We ran LDA on MoNbS3Se [#156] (+3.6% equibiaxial strain in (0001)) and found that its computed band gap is 0.00 eV.
When Mg2Zn3O5 [I-4m2] (at 12 GPa) is calculated with PBE, the computed band gap is 1.73 eV. Measurements on Zn0.6Mg0.4O (alloy, wurtzite, P63mc) find an optical gap of 4.35 eV (film, 298 K, direct-gap plot, excitonic edge, barrier layer, optical transmittance).
When NbTa2CN2 [#6] (+1.5% equibiaxial strain in (100)) is calculated with PBE, the computed band gap is 0.00 eV.
We ran r²SCAN+rVV10 on Cd2AsI [#156] (sheared by +4.5% between the [0001] and [1-100] axes) (remark: doubtful: the gap is so narrow that the bands may be crossed or inverted) and found that its computed band gap is 0.12 eV.
When beta-Mg3As2 [P-3m1] is calculated with HSE06, the computed band gap is 1.53 eV. As measured, Mg3As2 (cubic, Ia-3) has a band gap of 2.6 eV.
We ran optB88-vdW on Ag3Cu2NiSn2 intermetallic [#38] (-1.5% equibiaxial strain in (010)) and found that its computed band gap is 0.00 eV.
We ran LDA on Li2PdIn intermetallic [#216] (P = 5 GPa) and found that its computed band gap is 0.00 eV.
When the hafnium titanium tungsten nitride HfTiWN3 [#156] is calculated with RPBE, the computed band gap is 0.00 eV.
We ran PBEsol on the hafnium molybdenum carbide Hf3MoC4 [#166] (+0.75% equibiaxial strain in (0001)) and found that its computed band gap is 0.00 eV.
When the magnesium cadmium zinc sulfide MgCdZn2S4 [#156] (+1.5% equibiaxial strain in (0001)) is calculated with HSE06+D3(BJ), the computed band gap is 2.79 eV.
We ran GW (G0W0@PBEsol) on ZrTiO4 [I-4m2] (+1% uniaxial strain along [110]) and found that its computed band gap is 3.88 eV. Experimentally, unstrained ZrTiO4 (alloy, Pbcn) has a band gap of 3.65 eV (diffuse reflectance at room temperature).
When low quartz (SiO2) is calculated with PBE0, the computed band gap is 8.35 eV. As measured, it has a band gap of 8.9 eV (hexagonal, direct).
When ScGa5Al2O12 [R3] is calculated with vdW-DF, the computed band gap is 3.64 eV.
When GaB2N2P [#156] (lattice fixed to that of AlB2N2P) is calculated with PBE, the computed band gap is 0.89 eV.
We ran WC on AlScLuYO6 [#146] (lattice fixed to that of LuInScAlO6) and found that its computed band gap is 4.37 eV.
When ordered Sc0.5In0.5N [#166] (-2% equibiaxial strain in (10-10)) is calculated with PBE, the computed band gap is 1.84 eV.
When Ge2SbAlTe5 [#156] is calculated with LDA, the computed band gap is 0.00 eV.
When the indium selenide InSe [#58] (lattice fixed to that of InS) is calculated with PBEsol+D3 (remark: doubtful: so small a gap may close between the k-points), the computed band gap is 0.02 eV. When unstrained InSe (rhombohedral, R3m) is measured, the band gap is 1.32 eV (indirect).
We ran PBEsol on the magnesium cadmium zinc oxide MgCdZn3O5 [#160] and found that its computed band gap is 0.29 eV.
When PbAl2ZrO6 [R32] is calculated with LDA, the computed band gap is 2.16 eV.
When KYF4 [R-3m] is calculated with LDA, the computed band gap is 7.25 eV.
We ran HSE06 on a two-dimensional (2D) nanosheet of hafnium zirconium tin sulfide HfZrSnS6 (isotropic in-plane strain of +1.2%) and found that its computed band gap is 1.57 eV.
When the magnesium zinc oxide MgZn2O3 [#156] (P3m1-ordered, unlike-pair fraction 33%) is calculated with PBE, the computed band gap is 1.40 eV. Measurements on MgZn2O3 (alloy, P63mc) find a band gap of 3.99 eV (film, optical transmission).
We ran GW (G0W0@LDA) on Al3AsSb2 [#156] (sheared by +4.5% between the [0001] and [1-100] axes) and found that its computed band gap is 0.67 eV.
We ran rev-vdW-DF2 on Pt6GeSi2 [#174] (+3% equibiaxial strain in (0001)) and found that its computed band gap is 0.00 eV.
We ran r²SCAN+rVV10 on epsilon-SnAg3 (+4.5% equibiaxial strain in (010)) and found that its computed band gap is 0.00 eV. When unstrained SnAg3 (Pmmn) is measured, the band gap is 0 eV (a metal, no gap).
We ran PBE0@PBE on the indium aluminum gallium nitride In3AlGa2N6 [#157] (+3% [0001] uniaxial strain) and found that its computed band gap is 2.01 eV.
When the barium yttrium tantalum oxide Ba2YTaO6 [#123] (lattice fixed to that of Ba2YBiO6) is calculated with HSEsol, the computed band gap is 4.27 eV. Experimentally, unstrained Ba2YTaO6 (Fm-3m) has a band gap of 4.6 eV (powder, diffuse reflectance).
When Al3Ga2P2As3 [#44] (-3% equibiaxial strain in (100)) is calculated with HSE06@PBE, the computed band gap is 1.64 eV.
We ran HSE06@PBE on HfZrO4 [P-4m2] and found that its computed band gap is 6.27 eV.
When cubic LaAlO3 [Pm-3m] (+1.5% uniaxial strain along [110]) is calculated with GW (G0W0@PBE), the computed band gap is 4.51 eV. In experiments on unstrained LaAlO3 (R-3c), the band gap is 5.6 eV (single crystal, optical measurement).
We ran WC on ThZn2 intermetallic [#191] (sheared by +1.2% between the [1-100] and [11-20] axes) and found that its computed band gap is 0.00 eV.